First-principles data

With hybrid DFT (HSE06), we obtain for cubic Ni$_7$O$_8$ (Fm-3m, no. 225) a theoretical bandgap of 2.63 eV.
Calculations on orthorhombic Cu$_2$BiNaO$_4$ (Cmcm, no. 63) with DFT (r2SCAN) yield a magnetization M of 0.00 μB per atom.
In experiments on GaF3 (R-3c), the volume is 11.77 Å³/atom (293 K, diffraction). Calculations on GaF3 (R-3c) with r2SCAN+rVV10 yield a V/N of 11.1 Å³/atom.
With r2SCAN+U, we obtain for orthorhombic SnFeSr$_2$O$_5$ (Ima2, no. 46) a maximum local moment m$_{max}$ of 3.29 μB, a net magnetization of 0.00 T and an energy of the lowest non-ferromagnetic order relative to the ferromagnetic state of -18.2 meV per magnetic atom.
Calculations on monoclinic Mn$_3$K$_2$S$_4$ (C2/m, no. 12) with r2SCAN+rVV10 yield a V/N of 22.7 Å³/atom.
Calculations on tetragonal magnesium indium selenide (MgIn$_2$Se$_4$) (I-42m, no. 121) with r2SCAN+rVV10 yield a mass density of 4.82 g/cm^3 and a cohesive energy of 3.46 eV per atom.
In experiments on VF2 (P42/mnm), the density is 3.96 g/cm³ (293 K). With r2SCAN+U, we obtain for rutile-type vanadium difluoride a mass density of 3.94 g/cm^3 and a formation energy with respect to competing phases of -142 meV/atom.
With PBEsol+DMFT at 600 K with a fixed double counting, we obtain for Mn<sub>2</sub>CoCuSb<sub>2</sub> (P-4m2) (double counting: fixed, kelvin: 600) a DMFT magnetic-ion character of the band-edge states (lesser of the two edge values, 0 if there is no gap or a broad band defines it) of 0.0 %.
Calculations on cubic InCa$_2$Na (Fm-3m, no. 225) with DFT (r2SCAN) yield a magnetization M of 0.00 μB per atom.
With r2SCAN+rVV10, we obtain for trigonal K$_2$TiB$_2$O$_6$ (P-3m1, no. 164) a mass density of 2.91 g/cm^3 and a cohesive energy of 6.02 eV per atom.
With r2SCAN+U, we obtain for LiCrVF6 (P-31c) a mass density of 3.81 g/cm^3 and a formation energy with respect to competing phases of -26 meV/atom.
Calculations on hexagonal NiLuP (P6$_3$/mmc, no. 194) with DFT (r2SCAN) yield an E$_{form}$ of -1.28 eV per atom.
Calculations on tetragonal VHfN (P4/nmm, no. 129) with DFT (r2SCAN) yield a mass density of 10.88 g/cm^3, a formation energy with respect to competing phases of -104 meV/atom, a cohesive energy of 6.64 eV per atom and a N(E$_F$) of 0.33 per eV per atom.
Calculations on tetragonal CuTiKAs$_2$ (I-4m2, no. 119) with r2SCANh yield a theoretical bandgap of 1.09 eV.
Calculations on YCu6O8 (Fm-3m) with DFT (r2SCAN) yield a maximum local moment m$_{max}$ of 0.54 μB, a net magnetization of 0.06 T, an absolute spin polarisation at the Fermi level of 1 % and an energy of the lowest non-ferromagnetic order relative to the ferromagnetic state of -48 meV per magnetic atom.
With DFT (r2SCAN), we obtain for BeAl2S4 (Pc) a magnetization M of 0.00 μB per atom.